First-principles data

| crystal | symmetry | case | theory | result | experiment |
|---|---|---|---|---|---|
| B2 TiCo | Pm-3m, no. 221 | - | DFT (PBE) | cell parameter a 2.981 angstrom; crystal density 6.695 g/cc; nearest-neighbor distance averaged over all atoms 2.582 angstrom | a = 2.986 Å (CsCl type) |
| BaAl2PbO6 | P4/mmm | - | DFT (PBE) | cell parameter a 3.901 angstrom; lattice constant c 7.611 angstrom; crystal density 7.088 g/cc; nearest-neighbor distance averaged over all atoms 2.074 angstrom | - |
| Ge3Si5 | Pm, no. 6 | -1.6% uniaxial strain along [100] | DFT (PBE) | cell parameter a 6.694 angstrom; length of lattice vector b 3.945 angstrom; lattice constant c 12.99 angstrom; crystal density 3.470 g/cc; nearest-neighbor distance averaged over all atoms 2.386 angstrom; minimum distance from Ge to its nearest neighbors 2.383 angstrom | - |
| V2Mo2Ge3Si5 | Amm2, no. 38 | - | r2SCAN meta-GGA | cell parameter a 9.093 angstrom; length of lattice vector b 4.553 angstrom; lattice constant c 7.922 angstrom; crystal density 6.604 g/cc; nearest-neighbor distance averaged over all atoms 2.582 angstrom | - |
| barium titanium zirconium oxide (Ba2TiZrO6) | P4/mmm, no. 123 | - | DFT (PBEsol) | cell parameter a 4.097 angstrom; lattice constant c 8.131 angstrom; crystal density 6.202 g/cc; nearest-neighbor distance averaged over all atoms 2.173 angstrom; minimum distance from Zr to its nearest neighbors 2.048 angstrom; maximum distance from Zr to its first-shell neighbors 2.122 angstrom | - |
| Au-In-Sn compound AuIn2Sn2 | Aea2, no. 41 | +1.5% biaxial strain in the (001) plane | DFT (PBEsol) | cell parameter a 6.370 angstrom; length of lattice vector b 6.642 angstrom; lattice constant c 11.58 angstrom; crystal density 9.005 g/cc; nearest-neighbor distance averaged over all atoms 2.837 angstrom; minimum distance from In to its nearest neighbors 2.834 angstrom | - |
| InAl5N6 | P3m1 | - | DFT-LDA | cell parameter a 3.152 angstrom; lattice constant c 15.34 angstrom; crystal density 4.198 g/cc; nearest-neighbor distance averaged over all atoms 1.895 angstrom; minimum distance from Al to its nearest neighbors 1.865 angstrom; maximum distance from Al to its first-shell neighbors 1.909 angstrom | - |
| NaAlSi | P4/nmm | - | DFT (PBE) | cell parameter a 4.133 angstrom; lattice constant c 7.348 angstrom; crystal density 2.065 g/cc; nearest-neighbor distance averaged over all atoms 2.762 angstrom; minimum distance from Si to its nearest neighbors 2.574 angstrom; maximum distance from Si to its first-shell neighbors 2.574 angstrom | a = 4.125, c = 7.368 Å (tetragonal anti-PbFCl type, single crystal, single-crystal X-ray diffraction) |
| CuGaPCl | I212121, no. 24 | -0.5% biaxial strain in the (001) plane | DFT (PBE) | cell parameter a 5.621 angstrom; length of lattice vector b 5.760 angstrom; lattice constant c 10.76 angstrom; crystal density 3.806 g/cc; nearest-neighbor distance averaged over all atoms 2.317 angstrom; minimum distance from P to its nearest neighbors 2.213 angstrom | - |
| stannite-type CZTSe | - | +0.8% biaxial strain in the (001) plane | DFT (PBEsol) | cell parameter a 5.711 angstrom; lattice constant c 11.21 angstrom; crystal density 5.696 g/cc; nearest-neighbor distance averaged over all atoms 2.426 angstrom; minimum distance from Se to its nearest neighbors 2.391 angstrom; maximum distance from Se to its first-shell neighbors 2.595 angstrom | unstrained Cu2ZnSnSe4 (stannite, I-42m): a = 5.688, c = 11.341 Å (300 K), density 5.67 g/cm³ (298 K) |
| strontium magnesium platinum oxide (Sr3MgPtO6) | R-3c, no. 167 | -0.8% uniaxial strain along [1-100] | DFT-LDA | cell parameter a 9.427 angstrom; lattice constant c 11.03 angstrom; crystal density 6.752 g/cc; nearest-neighbor distance averaged over all atoms 2.134 angstrom; minimum distance from Mg to its nearest neighbors 2.134 angstrom; maximum distance from Mg to its first-shell neighbors 2.140 angstrom | unstrained Sr3MgPtO6 (R-3c): a = 9.643, c = 11.111 Å (293 K, diffraction) |
| C5Si | P3m1 | +1.5% biaxial strain in the (0001) plane | DFT (PBEsol) | cell parameter a 2.756 angstrom; lattice constant c 6.734 angstrom; crystal density 3.305 g/cc; nearest-neighbor distance averaged over all atoms 1.591 angstrom; minimum distance from C to its nearest neighbors 1.527 angstrom; maximum distance from C to its first-shell neighbors 1.672 angstrom | - |
| Pb-Sn-Bi compound PbSnBi2 | P3m1, no. 156 | -0.75% biaxial strain in the (0001) plane | DFT (PBE) | cell parameter a 5.023 angstrom; lattice constant c 7.024 angstrom; crystal density 8.050 g/cc; nearest-neighbor distance averaged over all atoms 3.152 angstrom; minimum distance from Sn to its nearest neighbors 3.149 angstrom; maximum distance from Sn to its first-shell neighbors 3.695 angstrom | - |
| HfZrO4 | P-4m2 | -0.8% uniaxial strain along [001] | DFT (PBE) | cell parameter a 3.608 angstrom; lattice constant c 5.213 angstrom; crystal density 8.165 g/cc; nearest-neighbor distance averaged over all atoms 2.075 angstrom; minimum distance from Hf to its nearest neighbors 2.070 angstrom; maximum distance from Hf to its first-shell neighbors 2.070 angstrom | - |
| indium aluminum gallium nitride (In3AlGa2N6) | P31m, no. 157 | +1.5% uniaxial strain along [0001] | DFT (PBEsol) | cell parameter a 5.760 angstrom; lattice constant c 5.563 angstrom; crystal density 6.181 g/cc; nearest-neighbor distance averaged over all atoms 1.976 angstrom; minimum distance from Ga to its nearest neighbors 1.935 angstrom; maximum distance from Ga to its first-shell neighbors 2.032 angstrom | - |
| Bi3SbTe6 | R3m | +2% biaxial strain in the (0001) plane | PBE+D3(BJ) | cell parameter a 4.446 angstrom; lattice constant c 59.00 angstrom; crystal density 7.470 g/cc; nearest-neighbor distance averaged over all atoms 3.102 angstrom; minimum distance from Te to its nearest neighbors 3.038 angstrom; maximum distance from Te to its first-shell neighbors 3.256 angstrom | - |
| hafnium titanate | C2/m, no. 12 | -0.8% biaxial strain in the (001) plane | DFT (PBEsol) | cell parameter a 10.67 angstrom; length of lattice vector b 3.847 angstrom; lattice constant c 7.767 angstrom; crystal density 6.460 g/cc; nearest-neighbor distance averaged over all atoms 1.958 angstrom; minimum distance from Ti to its nearest neighbors 1.934 angstrom | unstrained HfTiO4 (Pbcn): density 7.21 g/cm³ |
| L12 Co3Pt | - | at 15 GPa | DFT (PBEsol) | cell parameter a 3.539 angstrom; crystal density 13.93 g/cc; nearest-neighbor distance averaged over all atoms 2.503 angstrom; minimum distance from Pt to its nearest neighbors 2.503 angstrom; maximum distance from Pt to its first-shell neighbors 2.503 angstrom; volumetric strain -5.343 % | Co3Pt (Pm-3m) at ambient pressure: a = 3.664 Å |
| Sn2SeTe | R-3m, no. 166 | at 1.5 GPa | DFT (PBEsol) | cell parameter a 4.294 angstrom; lattice constant c 20.90 angstrom; crystal density 6.629 g/cc; nearest-neighbor distance averaged over all atoms 2.996 angstrom; minimum distance from Te to its nearest neighbors 3.101 angstrom; maximum distance from Te to its first-shell neighbors 3.101 angstrom | - |
| lutetium niobium selenide (LuNbSe6) | Pm, no. 6 | at 1 GPa | PBE+D3(BJ) | cell parameter a 5.261 angstrom; length of lattice vector b 3.550 angstrom; lattice constant c 9.373 angstrom; crystal density 7.073 g/cc; nearest-neighbor distance averaged over all atoms 2.595 angstrom; minimum distance from Se to its nearest neighbors 2.417 angstrom | - |
| Fe-Pt-Ni compound Fe2PtNi5 | Cmmm, no. 65 | - | DFT (PBEsol) | cell parameter a 7.141 angstrom; length of lattice vector b 7.144 angstrom; lattice constant c 3.544 angstrom; crystal density 11.03 g/cc; nearest-neighbor distance averaged over all atoms 2.468 angstrom | - |
| Co2OS | P-6m2, no. 187 | at 2.5 GPa | DFT (PBEsol) | cell parameter a 3.021 angstrom; lattice constant c 5.005 angstrom; crystal density 6.965 g/cc; nearest-neighbor distance averaged over all atoms 2.144 angstrom; minimum distance from S to its nearest neighbors 2.142 angstrom; maximum distance from S to its first-shell neighbors 2.142 angstrom | - |
| In3GaSe2S2 | P3m1 | +3% biaxial strain in the (0001) plane | PBE+D3(BJ) | cell parameter a 4.003 angstrom; lattice constant c 15.95 angstrom; crystal density 4.773 g/cc; nearest-neighbor distance averaged over all atoms 2.582 angstrom; minimum distance from Se to its nearest neighbors 2.551 angstrom; maximum distance from Se to its first-shell neighbors 2.655 angstrom | - |
| ZnSiO3 | C2/m | +2% uniaxial strain along [010] | DFT (PBE) | cell parameter a 12.20 angstrom; length of lattice vector b 2.913 angstrom; lattice constant c 5.829 angstrom; crystal density 4.718 g/cc; nearest-neighbor distance averaged over all atoms 1.775 angstrom; minimum distance from Zn to its nearest neighbors 1.926 angstrom | unstrained ZnSiO3 (ilmenite, R-3): density 5.253 g/cm³ (X-ray density, powder X-ray diffraction) |